## strontium cobalt chromium oxide SrCo2Cr2O8 (space group R-3)
r2SCAN results
maximum local spin moment: 3.030 μB

## cubic lead titanium oxide (space group Pm-3m), Pmmm initial structure
TPSS results
relative energy vs. the Pm-3m polymorph: 0.00 meV/atom

## WC-type vanadium mononitride (space group P-6m2)
PW91 results
volume per atom: 9 Å³/atom
expt.: VN (Fm-3m): volume 8.82 Å³/atom (293 K, diffraction)

## NiPt3Si4 (space group Pm)
PBE results
average DOS within approximately ±0.2 eV of the Fermi level: 0.280 states/eV per atom

## Ba3NiAgHg9 (space group Pmm2)
PBE results
net spin moment: 0.0 μB/atom

## ZnO (space group P42/mnm), +1% biaxial strain in the (001) plane, other dimensions held
PBE results
remark: doubtful
static dielectric constant κ: 11
expt.: unstrained ZnO (P63mc): static permittivity 9 (300 K, bulk material)

## β-cobalt metal
MEAM (force field) results
Voigt–Reuss–Hill shear modulus: 88.48 GPa
Hill Young's modulus E_H: 230.6 GPa
elastic tensor component C11: 279.9 GPa
elastic tensor component C12: 152.3 GPa
elastic tensor component C44: 110.2 GPa
Poisson's ratio (Hill): 0.303
expt.: Young's modulus 199.7 GPa (β (fcc), 298 K), C11 225 GPa (298 K), C12 160 GPa (298 K), C44 92 GPa (298 K), Poisson's ratio 0.337 (β (fcc), 298 K); Co (hcp, P63/mmc): shear modulus 75.8 GPa

## wurtzite magnesium sulphide
r²SCAN+D3(BJ)-ATM results
volume per atom: 22 Å³/atom
expt.: MgS (Fm-3m): volume 17.61 Å³/atom (diffraction)

## 1T-platinum(IV) selenide (space group P-3m1)
rev-vdW-DF2 results
elastic tensor component C13: 37.24 GPa
elastic tensor component C33: 46.83 GPa
elastic tensor component C44: 36.46 GPa
Poisson's ratio (Hill): 0.243
expt.: PtSe2 (layered, P-3m1): C33 31.8 GPa (film, low-frequency Raman and coherent phonon spectroscopy)

## cobalt tungsten phosphide CoWP (space group Pnma), shear strain of +2.4% between the [010] and [001] directions
r2SCAN results
calculated bandgap energy: 0.0 eV

## Sr3MgHF7 (space group Amm2)
PBEsol results
electron effective mass m*: 1.45 m₀

## lanthanum titanium iron oxide La2TiFeO6 (space group Fm-3m)
PBEsol+U results
net spin moment: 0.4 μB/atom